DFT results

Sr2PbO4 (Cmce) by DFT-PBEsol → volume per atom 16.0 Å³ per atom [measured: Sr2PbO4 (Pbam): volume = 15.47 Å³/atom (diffraction)]
Y2HfIn2 (Immm) by DFT-PBEsol → electrical resistivity at 300 K 60.4 μΩ·cm
ScAuTe$_2$ (R$\bar{3}$m) by BEEF-vdW → hole effective mass (harmonic mean over directions) 0.269 m_0, Voigt–Reuss–Hill shear modulus 9.50 GPa, Hill Young's modulus E$_H$ 26.22 GPa, stiffness matrix element C11 41.19 GPa, stiffness matrix element C12 18.08 GPa
InTi3Ag2 (P4/mmm) by hybrid DFT (HSE06) → electronic DOS in a window of about ±0.4 eV centered on the Fermi energy 0.576 states/eV per atom, electron spin polarization in an energy window around E$_F$ 8.90 %, maximum atom-resolved spin moment 1.121 μB
CaCo$_2$SiSb (I4mm), +1.2% isotropic strain within the (001) plane by hybrid DFT (HSE06) → electronic DOS in a window of about ±0.2 eV centered on the Fermi energy 0.229 states/eV per atom, strain energy E$_s$ 3.218 meV atom⁻¹, direction-averaged in-plane stress σ$_{ip}$ (positive for tension) 2.454 GPa
HgPSeS$_2$ (C2/m) by HSE06+D3 → calculated direct band gap 1.809 eV
AgBC$_4$PN$_3$ (R3m) by HSE06+BSE → E$_B$ of the lowest-lying direct exciton 2.813 eV, E$_X$ (lowest bright state) 3.465 eV
La$_4$Au$_2$O (I4/mmm) by MACE-MPA-0 (machine-learned potential) → stiffness matrix element C44 23.14 GPa, Poisson's ratio from the Hill-averaged bulk and shear moduli 0.346, longitudinal wave speed c$_L$ in a polycrystal 3.493 km/s, transverse wave speed c$_T$ in a polycrystalline solid 1.694 km/s, Debye temperature from elastic constants 188.5 K